Task: estimate the PET-OMAD-S (machine-learned potential) result for IrSi2 (Fm-3m) (remark: without LO-TO splitting).
Answer: maximum zone-center phonon frequency (no LO-TO splitting) 307 cm⁻¹

Task: estimate the PBE result for Pb3ZrTi2O9 (Cmm2) (remark: doubtful).
Answer: electron band mass 1.14 mₑ

Task: estimate the LAK result for Sr2OF2 (Cmmm) (remark: doubtful).
Answer: m_h* (harmonic average over directions) 3.193 mₑ

Task: estimate the PBE+D3(BJ) result for VSnS4 (P2/m) (remark: not the ground state).
Answer: shortest V–neighbor distance in the first coordination shell 2.375 angstrom and distance from V to its farthest first-shell neighbor 2.393 angstrom

In experiments on Ni (Fm-3m), the saturation moment per atom is 0.604 μB (extrapolated to 0 K).
Task: estimate the r2SCAN result for Ni (Fm-3m) (spins ferromagnetic).
Answer: net magnetic moment μ 0.73 μ_B/atom

Q: What does SevenNet-l3i5 (machine-learned potential) give for MgCdZnO3 (P-3m1) (P-3m1 atomic arrangement with 0% mixed pairs)?
A: The volume is 11.1 Å³/atom.

Q: What does PBEsol give for orthorhombic PtSi (Pnma) (under uniaxial strain of +3% in the [001] direction)?
A: The density of states within about 0.2 eV of the Fermi energy is 0.258 states/eV per atom, the strain energy per atom is 8.010 meV atom⁻¹ and the σ (uniaxial, tension positive) is 5.479 GPa.

Q: What does HSE06@PBE give for a freestanding sheet of WMoS2Te2 (in-plane ε_xx = ε_yy = +2.4%)?
A: The electron affinity χ is 3.85 eV.

Q: What does WC give for GaAl3 (Cmmm)?
A: The formation energy per atom is 0.01 eV/atom.

Q: What does SevenNet-0 (machine-learned potential) give for HfZrN2 (C2)?
A: The volume is 12.0 Å³/atom.

Task: estimate the r2SCAN result for Na3BaLuSe4 (P-43m).
Answer: theoretical direct band gap 3.107 eV

Task: estimate the PBE result for AlGa3N4 (Pm).
Answer: volume 11.5 Å³/atom

Task: estimate the r2SCAN result for Fe2CoPd (Pmmm).
Answer: net magnetic moment μ 2.01 μ_B/atom

Experiment gives MnGeO3 (Pbca) at ambient pressure a volume of 12.20 Å³/atom (diffraction).
Task: estimate the rigid-ion Morse (force field) result for ilmenite-type MnGeO3 (R-3) (at 20 GPa).
Answer: volume 9.6 Å³/atom

Task: estimate the vdW-DF-cx result for CsCl-type RuGa.
Answer: density of states within about 0.2 eV of the Fermi energy 0.932 states/eV per atom and mean Fermi velocity ⟨v_F⟩ 4.660 10⁵ m/s

Q: What does LDA give for CdI2-type HfS2 (-1.5% biaxial strain parallel to (0001))?
A: The strain energy per atom is 5.805 meV atom⁻¹ and the mean in-plane stress σ_∥ (positive = tensile) is -2.841 GPa.

Task: estimate the PET-MAD-S 1.6 (machine-learned potential) result for Ge2SbGaTe5 (P3m1) (remark: doubtful: it includes the strain energy of another functional's geometry).
Answer: formation energy per atom -0.12 eV/atom

Q: What does PBEsol give for BaSrTi2O6 (Amm2)?
A: The distance from Ti to its farthest first-shell neighbor is 2.079 angstrom.

Task: estimate the PBEsol result for TaNbMoSi6 (P2221) (P2221 atomic arrangement with 100% mixed pairs).
Answer: formation energy per atom -0.59 eV/atom

Task: estimate the MACE-MPA-0 (machine-learned potential) result for SmNiFeSn2 (I-4m2).
Answer: formation energy per atom -0.29 eV/atom

Task: estimate the SevenNet-l3i5 (machine-learned potential) result for MnFe2Pd4Pt5 (Pmm2) (remark: without LO-TO splitting).
Answer: maximum zone-center phonon frequency (no LO-TO splitting) 229 cm⁻¹

In experiments on AlP (F-43m), the smallest direct gap is 3.62 eV (zincblende, 298 K).
Q: What does GW (G0W0@LDA) give for zinc-blende AlP?
A: The theoretical direct band gap is 3.809 eV.

Task: estimate the PBEsol result for Li2Ni3SbO8 (R-3m) (+4.5% biaxial strain in the (0001) plane).
Answer: strain perpendicular to the (0001) plane -3.077 %

Q: What does PBE give for NbW (Cmmm) (under uniaxial strain of +0.75% in the [010] direction)?
A: The softest optical mode frequency at q = 0 (negative if unstable) is 165.7 cm⁻¹.

Q: What does r2SCAN give for InAu3O2 (Pmma) (+2.25% uniaxial strain along [001])?
A: The distance from In to its farthest first-shell neighbor is 2.388 angstrom and the mean transverse strain ε_trans is -0.908 %.

Task: estimate the PBEsol result for Pb3SnRu2O9 (P4/mmm).
Answer: largest local spin magnetic moment μ_spin 1.206 μB

Q: What does GFN1-xTB (tight binding) give for SnSi7 (P3m1) (-2% biaxial strain parallel to (0001))?
A: The volume is 22.4 Å³/atom.

Task: estimate the GFN1-xTB (tight binding) result for Si2GeSn (Cm) (-1% biaxial strain parallel to (001)).
Answer: strain energy per atom 2.308 meV atom⁻¹ and mean in-plane stress σ_∥ (positive = tensile) -1.416 GPa

Q: What does SCAN give for Li2Ga (Cmcm) (+1.5% biaxial strain in the (010) plane)?
A: The density of states within about 0.2 eV of the Fermi energy is 0.229 states/eV per atom.

Task: estimate the HSE06@PBE result for SnSi3 (P-4m2) ([100]–[001] shear strain: +1.8%).
Answer: theoretical bandgap energy 0.70 eV

Task: estimate the PBE+U result for Pb3VO4F3 (R3).
Answer: volume 20.9 Å³/atom

Q: What does PBE give for Sb3N5 (Imm2)?
A: The theoretical bandgap energy is 0.00 eV.